Within MACE-MPA-0 (machine-learned potential), GaPtMg (space group P$\bar{6}$2m, hexagonal) is found to have a ΔH$_f$ of -0.7 eV atom⁻¹.
C$_{10}$H$_8$N$_2$S$_2$ (space group P2$_1$/c, monoclinic) (external pressure of 2 GPa) was studied in r2SCAN+D3(BJ), where its conduction-band effective mass equals 1.23 m_0.
Within HISS, CdFe$_5$ (space group Cmmm, orthorhombic) is found to have a calculated bandgap of 0.0 eV.
ZrPt$_8$ (space group I4/mmm, tetragonal) was studied in r²SCAN, where its volume per atom equals 16 Å3/atom.
CH$_3$N$_3$O$_2$Se (space group P$\bar{1}$, triclinic) (external pressure of 2 GPa) was studied in LDA, where its calculated smallest direct gap equals 3.429 eV.
CaSrNI (space group P6$_3$mc, hexagonal) was studied in HSE06, where its ΔH$_f$ equals -1.2 eV atom⁻¹.
SnCuNi$_4$ (space group C2/m, monoclinic) was studied in r²SCAN (remark: doubtful: it includes the strain energy of another functional's geometry), where its ΔH$_f$ equals 0.0 eV atom⁻¹.
Within PBEsol, U3O8 (space group P-31m) (+1.8% shear strain between [1-100] and [11-20]) (remark: doubtful) is found to have a density of electronic states g(E) within roughly 0.4 eV on either side of the Fermi level of 1.004 states/eV per atom and a DOS spin polarization near E$_F$ of 62.73 %.
Experiment gives unstrained MoNi4 (I4/m) a band gap of 0 eV (metallic, no gap). MoNi4 (space group I4/m) (-2% biaxial strain in the (110) plane) was studied in PBEsol, where its calculated bandgap equals 0.0 eV.
Within SevenNet-l3i5 (machine-learned potential), Ni$_2$Ti (space group Immm, orthorhombic) (remark: doubtful: it relaxed to a cell whose proportions differ from the given one's by over 8%; without LO-TO splitting) is found to have a highest phonon wavenumber at q = 0 (without LO–TO splitting) of 229 cm-1.
Within HSE06, HgCsN$_3$O$_6$ (space group R3, rhombohedral) (remark: doubtful: two programs disagree under PBEsol) is found to have a conduction-band effective mass of 0.43 m_0.
BiInCs$_2$I$_6$ (space group R3, rhombohedral) was studied in PBEsol, where its ΔH$_f$ equals -1.1 eV atom⁻¹.